* KLiSO4 [F-43m]: SevenNet-0 (machine-learned potential) bulk modulus B0 39 GPa
* CsCl-type YAg: PBEsol bulk modulus B0 76 GPa [experiment: bulk modulus 70.1 GPa (single crystal, from measured single-crystal elastic constants)]
* rhombohedral CaNiSi2 [R3m, No. 160]: SevenNet-0 (machine-learned potential) bulk modulus B0 72 GPa
* tetragonal Ca10CuAg [I4/mmm, No. 139]: PBEsol bulk modulus B0 22 GPa
* La2ZrTaGe2 [Immm]: HSE06 bulk modulus B0 58 GPa
* tetragonal ZnZr2Sn [I4/mmm, No. 139]: PBEsol bulk modulus B0 111 GPa
* tetragonal Li2CuNi5 [I4/mmm, No. 139]: PBEsol bulk modulus B0 143 GPa
* orthorhombic Pd3Cu [Pmmm, No. 47]: PBEsol bulk modulus B0 194 GPa
* rhombohedral Ta2BeCo3 [R-3m, No. 166]: HSE06 bulk modulus B0 247 GPa
* rhombohedral Ba4As2HBr [R-3m, No. 166]: PET-OMAD-S (machine-learned potential) bulk modulus B0 23 GPa
* cubic Cs2NaScH6 [Fm-3m, No. 225]: PBEsol bulk modulus B0 21 GPa
* hexagonal TiAg2 [P6/mmm, No. 191]: EAM (force field) bulk modulus B0 116 GPa
* CdSbO2Cl [P21/m]: SevenNet-0+D3(BJ) (machine-learned potential) bulk modulus B0 55 GPa
* Ta2Ti4C3 [P3m1]: SevenNet-0 (machine-learned potential) bulk modulus B0 164 GPa
* Ba2AuAl2 [R-3m]: MACE-MPA-0 (machine-learned potential) bulk modulus B0 19 GPa
* Ca4TeSI2 [P2/m]: PBEsol bulk modulus B0 35 GPa
* cubic ScAu4Sn [F-43m, No. 216]: PET-MAD-S 1.6 (machine-learned potential) bulk modulus B0 104 GPa
* cubic KLi2Sb [Fm-3m, No. 225]: PBEsol bulk modulus B0 26 GPa
* cubic ordered Mg0.25Hg0.75Se [P-43m, No. 215]: PET-OMAD-S (machine-learned potential) bulk modulus B0 49 GPa
* monoclinic ordered Pt2Pd2Mg0.5Cd0.5 [C2/m, No. 12]: PET-OMat-S (machine-learned potential) bulk modulus B0 167 GPa
* monoclinic Hg2Zn4TeSSe4 [C2, No. 5]: HISS bulk modulus B0 62 GPa
* tetragonal AgCuCdSiTe4 [I-4, No. 82]: CAM-B3LYP+SOC bulk modulus B0 46 GPa
* rhombohedral Sc2CuZn3 [R-3m, No. 166]: PBEsol bulk modulus B0 99 GPa
* cubic HfPtCuIn [F-43m, No. 216]: PBEsol bulk modulus B0 167 GPa
* trigonal V2Re [P-3m1, No. 164]: PBEsol bulk modulus B0 271 GPa
* Y2CuIn [P4/mmm]: PBEsol bulk modulus B0 70 GPa
* tetragonal ordered Cs0.5Na0.5MgP [P4mm, No. 99]: PET-MAD-S 1.6+D3(BJ) (machine-learned potential) bulk modulus B0 26 GPa
* rhombohedral CaCdSe2 [R-3m, No. 166]: AM05 bulk modulus B0 59 GPa
* cubic ZrPtIn [F-43m, No. 216]: PET-OMAD-S (machine-learned potential) bulk modulus B0 125 GPa
* tetragonal ScZrRuRh [P4mm, No. 99]: PBEsol bulk modulus B0 170 GPa
* Al2CS [I-42d]: PET-OMat-S+D3(BJ) (machine-learned potential) bulk modulus B0 118 GPa
* AgCuIn2 [Amm2]: PBEsol bulk modulus B0 80 GPa